* trichromium silicide (Cr3Si) (space group Fm-3m), +0.8% uniaxial strain along [001]: r2SCAN (remark: doubtful) V/N 12.1 Å³ per atom [experimental value: unstrained Cr3Si (Pm-3n): volume = 11.81 Å³/atom (diffraction)]
* Ti4C3N (space group P4/mmm): vdW-DF-cx (remark: doubtful: it includes the strain energy of another functional's geometry) formation energy from the elements -1.25 eV per atom
* Sr2Al2Si2P3N3 (space group P1): PET-OMAD-S (machine-learned potential) shear modulus (VRH average) 55.48 GPa, VRH Young's modulus 141.4 GPa, maximum zone-centre phonon frequency ω_max of the modelled cell 747.4 cm-1, E_mix (ref. SrAlSiN3 and SrAlSiP3, both P21) 68.41 meV/atom, VRH Poisson's ratio 0.274, longitudinal sound velocity vl (polycrystalline) 7.160 km s⁻¹
* Ni-Cu-Sn compound Ni2CuSn (space group I4/mmm), -1% biaxial strain in the (001) plane: r2SCAN electronic DOS in a window of about ±0.2 eV centered on the Fermi energy 0.510 states/eV per atom, avg. Fermi velocity vF 5.531 10⁵ m/s, strain-induced change in total energy 0.220 meV/atom, half-trace of the in-plane stress tensor (compression negative) -0.877 GPa
* 3R-WS2 (space group R3m), +3% biaxial strain in the (0001) plane: HSE12s calculated band gap 0.84 eV [experimental value: unstrained WS2 (3R, R3m): optical gap = 2.07 eV]
* TiHfS3Se (space group P3m1): r²SCAN+rVV10 theoretical density 5.136 g/cm³, average nearest-neighbor distance 2.503 Å, unit cell dimension a 3.562 Å, lattice constant c 11.82 Å, avg. NN distance at the Ti site (6 neighbors) 2.505 Å
* 3R-molybdenum disulphide, +2% uniaxial strain along [1-100], other dimensions held: LDA strain-induced change in total energy 5.110 meV/atom, stress along the uniaxial loading direction (positive for tension) 4.772 GPa
* WC-type hafnium monosulfide (space group P-6m2), -1.2% biaxial strain in the (11-20) plane: MS2 electronic DOS in a window of about ±0.2 eV centered on the Fermi energy 0.061 states/eV per atom, strain-induced change in total energy 5.073 meV/atom, half-trace of the in-plane stress tensor (compression negative) -3.756 GPa
* Ti2P2TeSe (space group Imm2): PBEsol V/N 17.1 Å³ per atom
* B3N2P (space group Imm2), -1.5% biaxial strain in the (100) plane, other dimensions held: PBEsol calculated band gap 0.51 eV
* Cd2HgZn3Te6 (cadmium mercury zinc telluride) (space group P3m1): mTASK directionally averaged hole effective mass (harmonic mean) 0.280 m_e
* K2HgSnSe4 (potassium mercury tin selenide) (space group I-42m), -3% biaxial strain in the (001) plane: SG4 V/N 26.5 Å³ per atom [experimental value: unstrained K2HgSnSe4 (I-42m): volume = 28.27 Å³/atom (diffraction)]
* CaYAgS3 (calcium yttrium silver sulfide) (space group C2/m): r2SCAN formation energy from the elements -1.85 eV per atom
* Hf3Mn2Pd (space group P4/mmm): SevenNet-0 (machine-learned potential) formation energy from the elements -0.42 eV per atom
* Cs4Cu3Ag (space group Pmm2), +2% biaxial strain in the (001) plane, other dimensions held: PBEsol strain-induced change in total energy 2.831 meV/atom, half-trace of the in-plane stress tensor (compression negative) 0.593 GPa
* In5Al2AsSb6 (space group R3m): r2SCAN theoretical density 5.227 g/cm³, average nearest-neighbor distance 2.723 Å, unit cell dimension a 4.514 Å, lattice constant c 77.41 Å, avg. NN distance at the Al site (4 neighbors) 2.693 Å